Computed values

formula; space group; case; method; remark; result; measured
Cd5Sn; #155; -1% biaxial strain in the (0001) plane; DFT-PBEsol; -; "length of lattice vector a 5.240 Å; c 16.39 Å; volumetric mass density 8.703 g cm⁻³; mean nearest-neighbor separation 3.010 Å; minimum distance from Sn to its nearest neighbors 3.026 Å; longest Sn–neighbour distance in the first coordination sphere 3.247 Å"; -
BrCuILi; #160; -; DFT (LDA); doubtful: it includes the strain energy of another functional's geometry; formation energy -0.92 eV atom⁻¹; -
HfN3TiW; #156; -; DFT (r2SCAN); -; DOS within ~0.2 eV of E_F 0.428 states/eV per atom; -
delta-MoN; P63mc; +2.4% uniaxial strain along [0001]; DFT-PBEsol; -; "DOS within ~0.4 eV of E_F 0.432 states/eV per atom; total energy per atom referenced to zero strain 10.88 meV/atom; applied uniaxial stress (σ > 0 for tension) 15.28 GPa"; -
NbO8Si2Y; #82; +0.75% biaxial strain in the (100) plane; DFT-PBEsol; -; volume per atom 10.0 Å3/atom; -
hexagonal Li3P; #194; -; MS2; -; volume per atom 14.1 Å3/atom; volume = 14.63 Å³/atom (167 K, diffraction)
δ-WN; P-6m2; +0.5% uniaxial strain along [1-100]; DFT-PBEsol; without LO-TO splitting; highest-frequency Γ mode without LO–TO splitting 484 cm^-1; -
ordered Cu2Sn0.5Si0.5O4; #10; -; DFT-PBE; -; "length of lattice vector a 5.180 Å; lattice parameter b 2.934 Å; c 9.902 Å; volumetric mass density 5.869 g cm⁻³; mean nearest-neighbor separation 1.909 Å; ∠(a, c) of the conventional cell 95.92 deg"; -
Fe3NiPdPt; #38; +0.8% uniaxial strain along [100]; SevenNet-0 (machine-learned potential); -; volume per atom 13.2 Å3/atom; -
LaNbO6Pb2; #25; -; DFT (LDA); -; electron effective mass m* 0.39 m0; -
Ba3LaBi2; Immm; -; DFT-PBEsol; -; volume per atom 40.4 Å3/atom; -
rocksalt PbSe; #225; -; SCAN; -; volume per atom 29.2 Å3/atom; volume = 28.67 Å³/atom (298 K, diffraction)
Co7Ge7PtSi; #8; -3% biaxial strain in the (010) plane, other dimensions held; DFT-PBEsol; doubtful; DOS within ~0.4 eV of E_F 0.542 states/eV per atom; -
As2KMnRb; #63; -; DFT-PBE; -; maximum local spin moment 3.230 μ_B; -
Cs2TlBiBr6; Fm-3m; -; GLLB-SC; -; calculated bandgap 3.03 eV; -
CuMnP; #62; on the lattice of MnNiP; DFT (LDA); -; "mean nearest-neighbor separation 2.164 Å; average of the 12 shortest interatomic distances from the Cu site 2.468 Å"; -